At the DFT-HSE06 level, Ni<sub>2</sub>BC (Amm2) ((1,1) superlattice) shows a density of states within about 0.4 eV of the Fermi energy of 0.288 states/eV per atom and a maximum zone-centre vibrational frequency of the computational cell of 1030 cm^-1.

At the PBEsol+D3 level, Cd<sub>4</sub>MgHgSe<sub>4</sub>Te<sub>2</sub> (Pmn2<sub>1</sub>) ((2,2) superlattice) shows an atomic volume of 28.7 Å3/atom.

According to HISS, Ni<sub>2</sub>Sn<sub>3</sub> (P-3m1) (remark: doubtful: it relaxed to a cell whose proportions differ from the given one's by over 8%) has a calculated E<sub>gap</sub> of 0.00 eV.

According to DFT-r2SCAN, V4C2SnGe (P-6m2) (1 + 1 superlattice) has an E<sub>f</sub> of -0.48 eV/atom.

At the DFT (LDA) level, Mo<sub>2</sub>CoCu (Pmm2) shows a density of states within about 0.4 eV of the Fermi energy of 0.812 states/eV per atom.

At the DFT (LDA) level, TiNbMoCu (Pmmm) ((1,1) superlattice) shows a density of states within about 0.4 eV of the Fermi energy of 0.883 states/eV per atom.

At the SevenNet-0 (machine-learned potential) level, CsScO<sub>2</sub> (R-3m) shows a stiffness matrix element C44 of 34.24 GPa, a maximum zone-centre vibrational frequency of the computational cell of 504.6 cm^-1, a VRH Poisson's ratio of 0.277, a longitudinal sound velocity v<sub>l</sub> (polycrystalline) of 5.673 km/s, a transverse wave speed c<sub>T</sub> in a polycrystalline solid of 3.149 km/s and a Debye temperature Θ<sub>D</sub> from the average sound velocity of 409.6 K.

According to LAK, SrPt<sub>2</sub>SnSi (P4/nmm) (remark: doubtful: the cells may differ in a second way, such as a distortion that only some of them made, so their differences needn't come from the stated change) has a density of states within about 0.4 eV of the Fermi energy of 0.393 states/eV per atom.

According to DFT-r2SCAN, Y<sub>4</sub>PTeSe<sub>2</sub> (P2/m) has an average distance d<sub>avg</sub> from Y to the 6 nearest atoms of 2.933 angstrom.

According to DFT-PBEsol, VSnO<sub>4</sub> (P-42<sub>1</sub>m) ((2,2) superlattice) has a Hill-averaged shear modulus G<sub>H</sub> of 100.7 GPa, an aggregate Young's modulus Y (VRH) of 261.5 GPa, a maximum local spin moment of 0.853 Bohr magnetons, a VRH Poisson's ratio of 0.299, a longitudinal sound velocity v<sub>l</sub> (polycrystalline) of 7.686 km/s and a transverse wave speed c<sub>T</sub> in a polycrystalline solid of 4.119 km/s.

At the DFT-PBEsol level, cubic barium stannate (Pm-3m) shows an E<sub>f</sub> of -2.34 eV/atom.

According to EAM (force field), Co<sub>2</sub>Cu<sub>3</sub>Pd<sub>3</sub> (Pmmn) ((2,2) superlattice) has an incompressibility of 151 GPa.

At the r2SCAN+D3(BJ) level, ordered GaTe<sub>0.25</sub>Se<sub>0.25</sub>S<sub>0.5</sub> (P3m1) ((2,2) superlattice) shows an E<sub>f</sub> of -0.63 eV/atom.

According to DFT-r2SCAN, W<sub>2</sub>Pt<sub>2</sub>AlCu (P4mm) ((1,1) superlattice) has an E<sub>f</sub> of -0.27 eV/atom.

At the r2SCAN+D3(BJ) level, NaSrSb (F-43m) shows an electron effective mass m* of 0.66 m_e.

At the DFT (LDA) level, cubic strontium fluoride (Fm-3m) shows a calculated E<sub>gap</sub> of 6.99 eV.

At the WC level, aluminum telluride (I4<sub>1</sub>md) shows an electron effective mass m* of 0.38 m_e.

At the HSEsol level, RuN2 (Pnnm) shows a calculated E<sub>gap</sub> of 0.00 eV.

According to DFT-PBEsol, ErIrSi<sub>3</sub> (I4mm) has a magnetization M of 0.50 μB per atom.

At the PET-OMat-S (machine-learned potential) level, CsAuHgTeSe (Aem2) ((1,1) superlattice) shows an E<sub>f</sub> of -0.53 eV/atom.

According to r2SCAN+rVV10, CsTlPdSe<sub>2</sub> (Imm2) has an atomic volume of 29.6 Å3/atom.

At the DFT-HSE06 level, Fe<sub>6</sub>Sc<sub>2</sub>N (P4/mmm) shows a magnetization M of 1.40 μB per atom.

According to optPBE-vdW, LuScMn2Ru2Si2Ge2 (P2) (2 + 2 superlattice) has a density of states within about 0.4 eV of the Fermi energy of 0.505 states/eV per atom, a degree of spin polarisation around E<sub>F</sub> of -3.59 % and a maximum local spin moment of 2.681 Bohr magnetons.

According to DFT-PBEsol, ordered AlAs<sub>0.5</sub>P<sub>0.5</sub> (P-6m2) ((3,3) superlattice) has an incompressibility of 100 GPa.

At the DFT-PBEsol level, SrNiCuAu (Pc) (2 + 2 superlattice) shows an atomic volume of 20.3 Å3/atom.

At the vdW-DF-cx level, V<sub>2</sub>RuPt (Pmmm) ((2,2) superlattice) (remark: doubtful: it includes the strain energy of another functional's geometry) shows an E<sub>f</sub> of -0.35 eV/atom.

According to rVV10, a 2D slab of Te<sub>2</sub>Se (parallel-stacked bilayer, Te on top of Te) (remark: doubtful: a label or description may not fit the structure that was computed) has an E<sub>vac</sub> − E<sub>CBM</sub> of 5.57 eV.

According to DFT-r2SCAN, AlGa (C2/m) (4 + 4 superlattice) has an atomic volume of 17.7 Å3/atom.

At the DFT-r2SCAN level, α-copper gallium oxide shows an atomic volume of 10.9 Å3/atom. When it is measured, the volume is 11.32 Å³/atom (diffraction).

At the DFT-PBEsol level, TiGe (Pnma) shows an E<sub>f</sub> of -0.68 eV/atom.

At the DFT-PBEsol level, ordered ZrTe<sub>0.5</sub>Se<sub>0.5</sub> (Pmc2<sub>1</sub>) shows a calculated E<sub>gap</sub> of 0.00 eV.

According to DFT-PBEsol, YZn<sub>2</sub>AlGa (P4/nmm) ((1,1) superlattice) has an E<sub>f</sub> of -0.46 eV/atom.